First-principles data

- Au1 Ni2 Ti1 (P4/mmm): DFT-r2SCAN volume 13.3 Å³ per atom
- Co1 Mg1 O2 (P4/mmm): DFT-r2SCAN (remark: not the ground state) volume 9.3 Å³ per atom
- Bi2 Ge1 S7 Sb2 (P3m1): DFT (LDA) formation energy -0.38 eV per atom
- C6 Cl8 O4 (P-1): SevenNet-0+D3(BJ) (machine-learned potential) (remark: doubtful: it relaxed to a cell whose proportions differ from the given one's by over 8%; without LO-TO splitting) highest zone-center phonon 1771 cm⁻¹
- O4 Pt1 Se1 (Cmcm), under 7.5 GPa: evGW@r2SCAN calculated band gap 2.01 eV
- Bi2 O3 (P31c): DFT (LDA) calculated smallest direct gap 1.480 eV; vs experimental value: Bi2 O3 (β, tetragonal, P-421c): band gap 2.58 eV
- Au2 Ga1 Ti1 (P4/mmm): LDA (VWN) magnetic moment 0.00 μB per atom
- Co1 Fe1 Pt2 (P4/mmm): WC magnetic moment 1.37 μB per atom
- GaB2NSb2 (P3m1): DFT-HSE06 bulk modulus 111 GPa
- Co3 Cu1 Sn4 (P3m1): MS-B86bl density of states within about 0.2 eV of the Fermi level 0.690 states/eV per atom, spin polarisation near the Fermi level -29.49 %, largest spin moment on one atom 1.965 μB
- Mg2HgBN3 (I4/mmm): vdW-DF2 calculated band gap 0.00 eV
- TiMo2SSe5 (P3m1): HSE12s calculated band gap 0.00 eV
- Hf1 O1 S1 (P2_13), uniaxial strain ε = +1.5% along [001]: DFT-PBEsol energy relative to the unstrained cell 1.559 meV/atom, uniaxial stress, positive in tension 2.267 GPa
- InGa3Sb2As2 (P3m1), +3.6% uniaxial strain along [1-100]: SG4 volume 27.3 Å³ per atom
- KCd2Zn2As3 (R-3m): DFT-r2SCAN volume 24.5 Å³ per atom
- SbAs3Se2Te4 (Pm): HSE06+D3 volume 27.2 Å³ per atom
- V3 Zr1 (P4/nmm): DFT-PBEsol density of states within about 0.2 eV of the Fermi level 1.455 states/eV per atom, shear modulus (Hill average) 31.31 GPa, Young's modulus (Hill average) 87.13 GPa, elastic constant C11 243.1 GPa, elastic constant C12 90.87 GPa, elastic constant C13 99.69 GPa
- LiICl2 (P63/mmc), at 2 GPa: WC median energy of the optical transitions 5.859 eV
- B1 Ca1 Pt3 (P4mm): DFT-r2SCAN lattice constant a 3.987 Å, lattice constant c 4.940 Å, density 13.45 g/cm³, mean distance to the nearest neighbour 2.265 Å
- Ru1 Y1 (Pm-3m): DFT-PBEsol density of states within about 0.2 eV of the Fermi level 0.896 states/eV per atom, mean Fermi velocity 5.419 10⁵ m/s
- CdTaNi2 (P4/mmm): r2SCAN+rVV10 volume 14.7 Å³ per atom
- Br3 Rb1 Ta1 (P6_3/mmc): WC (remark: doubtful: a missing or small moment may come from starting with too little spin, or none) calculated band gap 0.00 eV
- Te (P41): HSE06+D3(BJ) volume 30.6 Å³ per atom; vs experimental value: Te (P3121): volume 33.94 Å³/atom (diffraction)
- Ni6CuAgIn4 (I4/mmm): vdW-DF2 volume 16.4 Å³ per atom